Calculated properties

| crystal | space group | system | method | remark | result | observed |
|---|---|---|---|---|---|---|
| RhIn2 | P4/mmm | - | WC | - | Fermi velocity averaged over the Fermi surface 6.983 10⁵ m/s; structural energy difference relative to the I4/mcm form 27.18 meV atom⁻¹ | - |
| Zn2CuNiPd2Ti2 | P-4m2, No. 115 | - | GGA-PBEsol | - | lowest zone-centre optic mode frequency (negative when imaginary) 47.92 cm⁻¹ | - |
| Pd2NbTi3 | P4/mmm, No. 123 | - | HSE | - | DOS within ~0.4 eV of EF 0.848 states/eV per atom | - |
| AuTi4AsN2 | P-6m2, No. 187 | - | GGA-PBEsol | - | lowest zone-centre optic mode frequency (negative when imaginary) 79.70 cm⁻¹; e-ph resistivity at 300 K (I ∥ ab) 32.77 μΩ-cm; c-axis ρe-ph at 300 K 60.42 μΩ-cm; λ 0.314; conduction-electron mean free path at 300 K 6.296 nm | - |
| InRh3Ca2 | R-3m, No. 166 | - | r²SCAN | - | lowest zone-centre optic mode frequency (negative when imaginary) 68.99 cm⁻¹ | - |
| Mg2SrCs2S4 | C2/m, No. 12 | +1.6% (001) biaxial strain | DD-PBE0 | - | computed VBM–CBM gap 4.50 eV | - |
| Co2LaGe2 | I4/mmm, No. 139 | - | mBEEF | doubtful: it includes the strain energy of another functional's geometry | formation energy per atom -0.61 eV/atom | - |
| Zn4YMg2 | I4/mmm, No. 139 | - | GGA-PBEsol | - | formation energy per atom -0.21 eV/atom | - |
| AgCdAlTe3 | Cm | - | GGA-PBEsol | - | Debye temperature from elastic constants 177.9 K | - |
| α-trisilicon tetranitride | P31c, No. 159 | +4.5% shear deformation between [0001] and [11-20] | GGA-PBEsol | without LO-TO splitting | highest Γ-point phonon frequency 1014 cm⁻¹ | unstrained Si3N4 (P31c): highest zone-centre phonon = 1034 cm⁻¹ (powder, Raman spectroscopy at room temperature) |
| Hf2MgC | P63/mmc, No. 194 | - | MS-B86bl | - | DOS within ~0.2 eV of EF 0.604 states/eV per atom | - |
| GeTiO4 | Cc, No. 9 | - | evGW0@PBEsol | doubtful: the step to a band edge, which was taken from another method's bands, may not hold here | computed minimum direct band gap 7.218 eV | - |
| ZrIrSb | F-43m | - | r²SCAN+D3(BJ)+SOC | - | computed minimum direct band gap 2.009 eV | smallest direct gap = 1.9 eV (powder, diffuse reflectance) |
| ZnLiNaO2 | P3m1, No. 156 | - | GGA-PBEsol | - | volume per atom 10.8 Å^3/atom | - |
| ordered K0.5Rb1.5PtH2 | P-4m2, No. 115 | uniaxial [100] strain of -2.4%, laterally clamped | ωB97X | - | computed minimum direct band gap 6.885 eV | - |
| Zn4In3MgCa2 | C222, No. 21 | - | PET-OMAD-S (machine-learned potential) | - | formation energy per atom -0.28 eV/atom | - |
| YCaSbS | R3m, No. 160 | - | PET-OMAD-S (machine-learned potential) | - | lowest zone-centre optic mode frequency (negative when imaginary) 129.9 cm⁻¹ | - |
| V4ScZr3Ge4 | I4mm, No. 107 | - | GGA-PBEsol | - | lowest zone-centre optic mode frequency (negative when imaginary) 120.3 cm⁻¹ | - |
| ordered As2Se1.5Te1.5 | Cm, No. 8 | - | PET-OMat-S+D3(BJ) (machine-learned potential) | without LO-TO splitting | highest Γ-point phonon frequency 233 cm⁻¹ | - |
| Ta3Te | Pm-3n, No. 223 | - | r²SCAN+SOC | - | computed VBM–CBM gap 0.00 eV | - |
| Cu2AuPSe4 | I-42m, No. 121 | - | r²SCAN+D4+SOC | - | volume per atom 21.3 Å^3/atom | - |
| CuAu-ordered copper indium ditelluride | - | - | r²SCAN | - | volume per atom 30.4 Å^3/atom | CuInTe2 (I-42d): volume = 29.33 Å³/atom (diffraction) |
| La3Tl2Ga | P-3m1 | - | PET-MAD-S 1.6 (machine-learned potential) | without LO-TO splitting | highest Γ-point phonon frequency 109 cm⁻¹ | - |
| In2ZnSiN4 | I-42m, No. 121 | - | GW (G₀W₀@r²SCAN) | - | computed minimum direct band gap 2.283 eV | - |